Simulation summary

GFN1-xTB (tight binding) gives ordered Ge0.0625Si0.9375 (Amm2, No. 38) (ε_biax = +1% in the (010) plane) a directionally averaged hole effective mass (harmonic mean) of 0.301 mₑ, an elastic strain energy of 2.260 meV atom⁻¹ and a mean in-plane normal stress in the tension-positive convention of 1.621 GPa.
Measurements on CsPbBr3 (Pnma) find a hole mass of 0.24 m_e (single crystal, angle-resolved photoelectron spectroscopy) and a Young's modulus of 15.8 GPa. DFT-r2SCAN predicts that cubic cesium lead bromide has a directionally averaged hole effective mass (harmonic mean) of 0.175 mₑ, a modulus of rigidity (Hill average) of 9.26 GPa, a Young's modulus E in the Hill approximation of 24.24 GPa, a C11 of 49.70 GPa and a C12 of 6.89 GPa.
DFT (LDA) predicts that arsenopyrite iron arsenic sulfide (ε_biax = -4.5% in the (100) plane, all other strains zero) (remark: doubtful) has a directionally averaged hole effective mass (harmonic mean) of 1.071 mₑ, an elastic strain energy of 94.61 meV atom⁻¹ and a mean in-plane normal stress in the tension-positive convention of -27.27 GPa.
DFT-PBEsol gives Ba2ZrTiO6 (P4/mmm, No. 123) a directionally averaged hole effective mass (harmonic mean) of 1.203 mₑ.
DFT (LDA) gives Hf3ZrS5Se3 (Pm, No. 6) (+4.5% strain applied along the [100] axis) a directionally averaged hole effective mass (harmonic mean) of 0.271 mₑ, an elastic strain energy of 17.58 meV atom⁻¹ and a σ (uniaxial, tension positive) of 5.741 GPa.
DFT-PBE gives HfZrTi2O8 (Pm, No. 6) (ε_biax = +0.8% in the (001) plane) (remark: doubtful) a directionally averaged hole effective mass (harmonic mean) of 2.671 mₑ.
SCAN predicts that paraelectric lithium niobate (R-3c, No. 167) (+3% strain applied along the [1-100] axis) has a directionally averaged hole effective mass (harmonic mean) of 0.800 mₑ, an elastic strain energy of 6.392 meV atom⁻¹ and a σ (uniaxial, tension positive) of 6.849 GPa.
revPBE gives PbZnS2 (P3m1) a directionally averaged hole effective mass (harmonic mean) of 0.673 mₑ.
DFT-PBE gives cubic perovskite yttrium orthoaluminate (Pm-3m, No. 221) (at p = 5 GPa) a directionally averaged hole effective mass (harmonic mean) of 0.737 mₑ.
DFT-r2SCAN predicts that LaYBr3Cl3 (P-6, No. 174) (remark: doubtful) has a directionally averaged hole effective mass (harmonic mean) of 1.050 mₑ.
DFT-r2SCAN gives LaAlTa2O8 (C2, No. 5) (ε_biax = -1% in the (100) plane) (remark: doubtful) a directionally averaged hole effective mass (harmonic mean) of 1.656 mₑ.
As measured, unstrained CrF2 (distorted rutile, P21/c) has an ordered moment of 3.96 μB (for Cr). LAK gives CrF2 (P21/c) (+1.5% uniaxial strain along [100]) a directionally averaged hole effective mass (harmonic mean) of 5.362 mₑ and a largest local magnetic moment (spin contribution) of 3.746 μB.
mBJ predicts that In2Ga3Al3N8 (Pm, No. 6) (ε_biax = -3% in the (001) plane) has a directionally averaged hole effective mass (harmonic mean) of 0.828 mₑ.
DFT-r2SCAN gives InGaAlP3 (Cm, No. 8) (ε_biax = +1.6% in the (100) plane) a directionally averaged hole effective mass (harmonic mean) of 0.269 mₑ, an elastic strain energy of 5.820 meV atom⁻¹ and a mean in-plane normal stress in the tension-positive convention of 2.653 GPa.
GLLB-SC predicts that Rb2HgF4 (I4/mmm) (at 2 GPa) has a directionally averaged hole effective mass (harmonic mean) of 0.882 mₑ.
DFT-r2SCAN gives Lu4Ti3O12 (R-3, No. 148) (ε_biax = -2% in the (0001) plane) (remark: doubtful) a directionally averaged hole effective mass (harmonic mean) of 1.758 mₑ.
DFT-PBEsol gives Zr3Si3N8 (R-3m) (+1.5% uniaxial strain along [11-20], other dimensions held) (remark: doubtful) a directionally averaged hole effective mass (harmonic mean) of 0.632 mₑ.
DFT (LDA) gives α-PbO (P4/nmm) (+2.25% biaxial strain in the (001) plane) (remark: doubtful) a directionally averaged hole effective mass (harmonic mean) of 1.991 mₑ.
DFT-PBE gives ordered Sn0.75Ge0.25O2 (Cmmm, No. 65) ([010] axis strained by +2%, remaining dimensions unchanged) a directionally averaged hole effective mass (harmonic mean) of 1.593 mₑ.
DFT-PBEsol gives RbScTi2O6 (I-42m, No. 121) a directionally averaged hole effective mass (harmonic mean) of 1.067 mₑ.
DFT (LDA) gives BaPt2S3 (P41212, No. 92) a directionally averaged hole effective mass (harmonic mean) of 1.048 mₑ.
PW91 predicts that Ti2N2O (Cmc21, No. 36) (remark: doubtful) has a directionally averaged hole effective mass (harmonic mean) of 1.827 mₑ.
DFT-r2SCAN gives KCaZrNbO6 (F-43m, No. 216) (remark: doubtful) a directionally averaged hole effective mass (harmonic mean) of 1.408 mₑ.
PW91 predicts that ScTlS2 (P63/mmc) has a directionally averaged hole effective mass (harmonic mean) of 0.340 mₑ.
WC predicts that a sheet of Sn6MgZnO8 has a directionally averaged hole effective mass (harmonic mean) of 5.697 mₑ.
DFT (LDA) predicts that a nanosheet of AgBiCl4 (uniaxial Δa/a0 = +1%, with a the shortest lattice vector) (remark: doubtful) has a directionally averaged hole effective mass (harmonic mean) of 1.276 mₑ.
vdW-DF gives MgZrCSe (P3m1, No. 156) (remark: doubtful) a directionally averaged hole effective mass (harmonic mean) of 5.309 mₑ.
r2SCAN+D3(BJ) gives Ta3VO10 (Pm, No. 6) (lattice parameters set to Ta3NbO10 values) a directionally averaged hole effective mass (harmonic mean) of 3.322 mₑ.
PBE+D3(BJ) gives WMo3S6Se2 (P3m1, No. 156) a directionally averaged hole effective mass (harmonic mean) of 1.185 mₑ.
PBE+D3(BJ) gives GaBP2 (P3m1, No. 156) (ε_biax = +0.8% in the (0001) plane) a directionally averaged hole effective mass (harmonic mean) of 0.324 mₑ, an elastic strain energy of 1.377 meV atom⁻¹ and a mean in-plane normal stress in the tension-positive convention of 1.896 GPa.
DFT-r2SCAN gives ordered Al0.5Ga1.5O3 (R3, No. 146) (lattice parameters set to Sc3AlO6 values) a directionally averaged hole effective mass (harmonic mean) of 1.672 mₑ.
DFT (LDA) predicts that strontium lanthanum gallate (I4mm, No. 107) has a directionally averaged hole effective mass (harmonic mean) of 2.169 mₑ.